Crystal  Symmetry  System  Theory  Average volume per atom [A^3/atom]  measured
Ge3Si3N8  C2  -  PET-OMat-S (machine-learned potential)  10.7  -
NbV2WSi8  Pmmm  at 8 GPa  PET-OMat-S (machine-learned potential)  13.0  -
L10 AuAg  -  -  DFT-PBE  17.8  -
In₄NPAs₂  Cm  -  PET-OMat-S (machine-learned potential)  24.9  -
MgCdGa₄O₈  F4̄3m  -  MACE-MPA-0 (machine-learned potential)  11.3  -
HgZn3S4  P3m1  -  Stillinger-Weber (force field)  21.1  -
hcp Pt  -  -  DFT (r2SCAN)  15.5  Pt (Fm-3m): volume = 15.08 Å³/atom (diffraction)
GaAs  P6₃/mmc  -  DFT-PBE  20.4  GaAs (F-43m): volume = 22.59 Å³/atom (diffraction)